- Mo3ReS8 in Imm2, -2% biaxial strain in the (010) plane: rev-vdW-DF2 density of states N(E) averaged over approximately EF ± 0.4 eV 0.230 states/eV per atom, E_strain 10.57 meV/atom, half-trace of the in-plane stress tensor (compression negative) -4.835 GPa
- ordered In0.2Ga0.6Al0.2N in R3m: PBE average electron effective mass 0.13 m_e
- Si3C5 in P-43m: Tersoff (force field) volume 9.2 Å³/atom
- hexagonal Lu2O3: PET-OMat-S+D3(BJ) (machine-learned potential) isotropic shear modulus μ (Hill approximation) 53.45 GPa, Young's modulus (Voigt–Reuss–Hill average) 144.6 GPa, elastic stiffness constant C11 284.9 GPa, elastic stiffness constant C12 162.6 GPa, elastic stiffness constant C13 112.5 GPa, elastic stiffness constant C33 188.2 GPa [measured: Lu2O3 (Ia-3): Young's modulus 178 GPa (ceramic); Lu2O3 (Mn2O3 type, Ia-3): shear modulus 69.31 GPa (polycrystal, 293 K, 96% dense, resonance)]
- PrSmO3 in P3m1: PBEsol maximum site-projected spin moment 5.098 μB, total-energy difference E − E(ordered P2/m) 3.522 meV/atom
- cubic SrTiO3 in Pm-3m, at 4.5 GPa: PBEsol0 theoretical minimum direct band gap 4.352 eV [measured: SrTiO3 (perovskite, Pm-3m) at ambient pressure: smallest direct gap 3.75 eV (ellipsometry)]
- Hf2NbTiO8 in P-42m: LDA (remark: doubtful) density of states N(E) averaged over approximately EF ± 0.4 eV 0.370 states/eV per atom
- Bi2Te3 in R-3m: revPBE+D3(BJ) theoretical band-gap energy 0.25 eV [measured: optical gap 0.2 eV (infrared transmission and reflection)]
- PbZn5S6 in P3m1: PBE theoretical band-gap energy 0.52 eV
- Li6BSi2 in P-62m, on the lattice of Ti6BSi2: PBE mean nearest-neighbor separation 2.502 angstrom, d_avg (Li site to first-shell neighbours) 2.722 angstrom
- PbZnTe2 in P-4m2: r²SCAN mh* (harmonic average over directions) 0.406 m_e
- ScZrTaV in Pmm2, +2.25% biaxial strain in the (001) plane: r²SCAN density of states N(E) averaged over approximately EF ± 0.2 eV 1.072 states/eV per atom, mean Fermi velocity ⟨vF⟩ 3.122 10⁵ m/s
- VCoSi in F-43m, -3% biaxial strain in the (001) plane: PBEsol (remark: doubtful) mean clamped-ion dielectric constant 28.51, zero-frequency electronic refractive index (directional average) 5.339
- cubic perovskite BaNbO3, +0.75% uniaxial strain along [110]: r²SCAN volume 13.8 Å³/atom [measured: unstrained BaNbO3 (Pm-3m): volume 13.18 Å³/atom (diffraction)]
- A7 Sb, at 6 GPa: MS2 volume 26.3 Å³/atom [measured: Sb (R-3m) at ambient pressure: volume 30.20 Å³/atom (diffraction)]
- RhCo3 in Pm-3m: PBE magnetic moment per atom 1.50 Bohr magnetons per atom